Computed values

Task: estimate the vdW-DF-cx result for disodium triselenide in Cmc2₁, no. 36.
Answer: hole effective mass (harmonic mean over directions) 0.683 m0

Q: What does DFT-r2SCAN give for the ordered Mg₀.₇₅Zn₀.₂₅O(110) surface in P4/mmm, no. 123 (8.5-Å-thick slab)?
A: The ionization energy is 4.96 eV.

Q: What does DFT (LDA) give for the ordered Sn₀.₅Si₀.₅O₂(100) surface in P4̄2₁m, no. 113 (6.7-Å-thick slab)?
A: The ionization energy is 7.99 eV.

Q: What does AM05 give for zirconium trialuminide in C2/m, no. 12?
A: The density of states within about 0.4 eV of the Fermi energy is 0.265 states/eV per atom.

Task: estimate the DFT-r2SCAN result for orthorhombic nickel monogermanide in Pnma, no. 62 (remark: doubtful: it includes the strain energy of another functional's geometry).
Answer: formation energy from the elements -0.26 eV/atom

Q: What does r2SCAN+D3(BJ) give for a V_Se× center in GeSSe in P3̄m1, no. 164 (54-atom supercell)?
A: The density of states within about 0.4 eV of the Fermi energy is 0.145 states/eV per atom.

Task: estimate the DFT (LDA) result for cadmium metastannate in C2/m, no. 12 (remark: doubtful).
Answer: hole effective mass (harmonic mean over directions) 3.045 m0

Q: What does DFT-PBE give for the YScAlN₃(112̄0) surface in P3m1, no. 156 (4.8-Å-thick slab)?
A: The ionization energy is 3.12 eV.

Q: What does PET-OMAD-S+D3(BJ) (machine-learned potential) give for ordered GaTe₀.₂₅Se₀.₇₅ in P2/m, no. 10?
A: The average volume per atom is 24.2 A^3/atom.

Q: What does PBE+SOC give for FeB-type hafnium monosilicide?
A: The calculated energy band gap is 0.00 eV.

Q: What does rSCAN give for a Sn_Sb center in ilmenite potassium metaantimonate (sublattice concentration 1/8)?
A: The total magnetization of the cell is 1 μ_B and the maximum spin magnetic moment on a single atom is 0.123 μ_B.

Q: What does HSE06@PBE give for HfGe₂SiO₈ in Cmmm, no. 65?
A: The calculated largest energy gap near the Fermi level is 4.162 eV and the calculated HOMO-LUMO gap is 4.162 eV.

Q: What does DFT-PBEsol give for a P_O center (site 3 of 8) in LaScTa₂O₈ in P1, no. 1 (sublattice concentration 1/16)?
A: The total magnetization of the cell is 1 μ_B and the maximum spin magnetic moment on a single atom is 0.276 μ_B.

Task: estimate the PBE0@PBE result for the α-quartz silicon(IV) oxide(0001) surface (9.1-Å-thick slab).
Answer: calculated E_g (direct) 6.564 eV
Experiment gives bulk SiO2 (P42/mnm) an optical gap of 8.75 eV (single crystal, 290 K, optical absorption threshold).

Q: What does EAM (force field) give for FeCoPd₄ in Cm, no. 8?
A: The Voigt–Reuss–Hill shear modulus is 51.53 GPa, the modulus of elasticity (Hill average) is 141.5 GPa, the largest normal-mode wavenumber at the simulation cell's Brillouin-zone center is 230.4 cm-1, the mixing energy relative to FeCo₅ and FePd₅ in the Cm structure is 11.98 meV/atom, the VRH Poisson's ratio is 0.373 and the longitudinal wave velocity of the polycrystalline aggregate is 4.838 km/s.

Task: estimate the DFT-PBEsol result for the MgHg₂S₃(112̄0) surface in P3m1, no. 156 (6.2-Å-thick slab).
Answer: surface energy γ 0.39 J/m^2